Simulation summary

## hexagonal Ni3Ga2Ge (space group P-62m)
r2SCAN meta-GGA results
average volume per atom: 14 Å³ per atom

## Ti6C (space group R-3)
r2SCAN meta-GGA results
average volume per atom: 16 Å³ per atom

## tetragonal titanium(IV) carbonate (space group I-42d)
r2SCAN+rVV10 results
average volume per atom: 12 Å³ per atom

## Rh2BeAl (space group P4/mmm)
r2SCAN meta-GGA results
average volume per atom: 12 Å³ per atom

## tetragonal TaFe3 (space group P4/mmm)
r2SCAN meta-GGA results
average volume per atom: 13 Å³ per atom

## cubic Ti4CoNi (space group F-43m)
r2SCAN meta-GGA results
average volume per atom: 15 Å³ per atom

## monoclinic ordered RhAs0.8P0.2 (space group P21/c)
r2SCAN+rVV10 results
average volume per atom: 16 Å³ per atom

## tetragonal LiMnAs (space group P4/nmm)
r2SCAN meta-GGA results
average volume per atom: 18 Å³ per atom
experiment: volume = 18.72 Å³/atom (diffraction)

## tetragonal lanthanum sulfide (space group P-4m2), spin-unpolarized
r2SCAN+rVV10 results
average volume per atom: 26 Å³ per atom
experiment: La2S3 (Pnma): volume = 25.78 Å³/atom (diffraction)

## triclinic MgTi3O4N2 (space group P1)
r2SCAN meta-GGA results
average volume per atom: 10 Å³ per atom

## triclinic Ta2Bi2O (space group P-1)
r2SCAN+rVV10 results
average volume per atom: 23 Å³ per atom

## monoclinic V7Si4Se18 (space group C2/m)
r2SCAN+rVV10 results
average volume per atom: 22 Å³ per atom